Computed values

With DFT-HSE06, we obtain for TlPbF3 (Pnma) a calculated minimum direct band gap of 4.66 eV.

Calculations on LiBiO2 (Ibam) with DFT-HSE06 yield a calculated band-gap energy of 3.30 eV.

With DFT-PBE, we obtain for K2Cu2TiSe4 (P42/mcm) a ρ of 4.15 g/cm^3 and a cohesive energy of 3.69 eV atom⁻¹.

Calculations on LuTiO3 (R3c) with DFT-r2SCAN yield a ΔHf of -3.45 eV atom⁻¹.

Calculations on ScIrSn (Imm2) with DFT-PBE yield a ΔHf of -0.79 eV atom⁻¹.

Calculations on Mg5CdS6 (P31m) with r2SCANh yield a calculated band-gap energy of 4.22 eV.

With r2SCAN+rVV10, we obtain for CaB2O4 (C2/c) a shear modulus of elasticity of 42 GPa and a Young's modulus E of 108 GPa.

With DFT-r2SCAN, we obtain for KAuTe (Imma) an average volume per atom of 35.2 Å³/atom. Measurements on KAuTe (P63/mmc) find a volume of 30.36 Å³/atom (diffraction).

With DFT-r2SCAN, we obtain for ZrIr (Pnma) a shear modulus of elasticity of 56 GPa and a Young's modulus E of 154 GPa.

Calculations on Mg10Ge2Sb2Te3 (C2) with DFT-PBE yield a calculated minimum direct band gap of 1.15 eV.

With r2SCAN+U, we obtain for SrMnO3 (P63/mmc) a max. atomic moment of 2.52 μ_B, a saturation magnetisation μ_0M_s of 0.00 T and an energetic preference for ferromagnetism over the lowest-lying alternative ordering of -115.2 meV per magnetic atom. In experiments on SrMnO3 (Pm-3m), the ordered moment is 2.6 μB (for Mn, 77 K, neutron diffraction).

With DFT-PBE, we obtain for NaLiBeCl4 (Ama2) a ΔHf of -1.68 eV atom⁻¹.

Calculations on YPd2Bi (Fm-3m) with DFT-r2SCAN yield a ρ of 10.36 g/cm^3, an energy above the convex hull of competing phases of 107 meV per atom, a cohesive energy of 4.41 eV atom⁻¹ and an electronic DOS g(EF) of 0.27 per eV per atom.

Calculations on Rh3Sb4 (C2/m) with DFT-PBE yield a net magnetic moment μ of 0.00 μB per atom.

With DFT-PBE, we obtain for TbNiGa (Pnma) a bulk modulus B of 91 GPa.

Calculations on BaP2O6 (P1) with DFT-r2SCAN yield an average volume per atom of 15.2 Å³/atom. Experimentally, BaP2O6 (P212121) has a volume of 13.95 Å³/atom (293 K, diffraction).